Calculated properties

brannerite-type ZnV2O6 (space group C2/m) (-3.6% [010] uniaxial strain) was studied in LDA, where its calculated smallest direct gap equals 2.232 eV. In experiments on unstrained ZnV2O6 (C2/m), the smallest direct gap is 2.6 eV (powder, diffuse reflectance). Within GGA-PBE, InB3P4 (space group P-43m) (remark: doubtful) is found to have a Vickers hardness (empirical estimate) of 10.56 GPa, a longitudinal speed of sound in a polycrystal of 7.499 km/s, a transverse speed of sound in a polycrystal of 4.318 km/s and an elastic Debye temperature of 578.8 K.